First-principles data

Formula, Space group, System, Method, Remark, Mean electron mass [electron masses], measured
monoclinic GaAlO3, C2/m, -, PBEsol, -, 0.31, -
Zn3InGaO6, "R3m, #160", -, PBE, doubtful: the differences between the cells may be largely numerical noise or rounding, 0.17, Zn3InGaO6 (R-3m): electron mass 0.2 m_e (Seebeck coefficient against carrier density)
bismuth niobate (BiNbO4), "P-4m2, #115", -, r²SCAN, doubtful, 0.76, -
cubic SrF2, Fm-3m, +1.6% biaxial strain in the (110) plane, LDA, -, 0.50, -
cesium lithium chromate (CsLiCrO4), "F-43m, #216", -, PBEsol, -, 3.45, -
TlAg3Se2, "C2/m, #12", -, r²SCAN, -, 0.33, -
CuBiC2O6, R-3, -, r²SCAN, -, 1.50, -
In2TeSe, "R3m, #160", at 8 GPa, PBE+D3(BJ), -, 0.25, -